r²SCAN+D4 predicts that lutetium trifluoride (LuF₃) (Pm3̄m) has a cell volume per atom of 20 Å³/atom. r2SCAN predicts that calcium hydride (CaH₂) (P4/nmm) has a cell volume per atom of 12 Å³/atom. Experiment gives CaH2 (Pnma) a volume of 12.25 Å³/atom (150 K, diffraction). HSE06 gives CrRbI₃ (C2/m) a cell volume per atom of 41 Å³/atom. Experiment gives CrRbI3 (C2) a volume of 37.65 Å³/atom (diffraction). HSE06 gives Pb₄BaS₅ (Immm) a cell volume per atom of 28 Å³/atom. vdW-DF3-opt2 gives half-Heusler PbPtZr a cell volume per atom of 22 Å³/atom. PBEsol gives Pt₈Nb (I4/mmm) a cell volume per atom of 15 Å³/atom. LDA gives AuRuTaMg (F4̄3m) a cell volume per atom of 16 Å³/atom. HSE03 gives Al₈Pt₄IrAg (P2/m) a cell volume per atom of 15 Å³/atom. PBEsol gives Fe₆C₃N₂ (R3̄m) (pressure: 4 GPa) a cell volume per atom of 9 Å³/atom. PBEsol gives CoPt2PdSi4 (Pm) a cell volume per atom of 14 Å³/atom. LDA gives BiInRbH (P3m1) a cell volume per atom of 28 Å³/atom. r2SCAN predicts that Cr₃V₃Ge₂ (R32) (ε_biax = +0.8% in the (0001) plane) has a cell volume per atom of 13 Å³/atom. r2SCAN gives Nb2Se5 (C2/m) a cell volume per atom of 28 Å³/atom. PBEsol predicts that Ge₂Se₅ (C2/m) has a cell volume per atom of 24 Å³/atom. PBEsol predicts that CaBiO3 (R-3) has a cell volume per atom of 15 Å³/atom. r2SCAN predicts that Ti₃MgN (Pm3̄m) has a cell volume per atom of 15 Å³/atom. PBEsol gives Lu₂Ba₃Se₆ (I4/mmm) a cell volume per atom of 32 Å³/atom. PBEsol predicts that KNaZnCdSbP (P3m1) has a cell volume per atom of 26 Å³/atom. r2SCAN gives Ir₄Fe₃Si (I4/mmm) (remark: not the ground state; doubtful: it relaxed to a cell whose proportions differ from the given one's by over 8%) a cell volume per atom of 13 Å³/atom. HSEsol gives Ta₃O₈ (Pmma) (uniaxially strained by +1.5% along [010]) a cell volume per atom of 13 Å³/atom. In experiments on unstrained Ta3O8 (Pmma), the volume is 13.02 Å³/atom (diffraction). PBEsol gives Be2Zn3Se3Te2 (R3m) a cell volume per atom of 22 Å³/atom. r2SCAN predicts that RhIrBaO₆ (P312) (pressure: 4 GPa) has a cell volume per atom of 14 Å³/atom. N12 gives ordered Mg₀.₂₅Cd₀.₇₅O (Cmmm) (chemically ordered, Cmmm) a cell volume per atom of 12 Å³/atom. LDA gives Cu₂PtMn (P4/mmm) a cell volume per atom of 12 Å³/atom.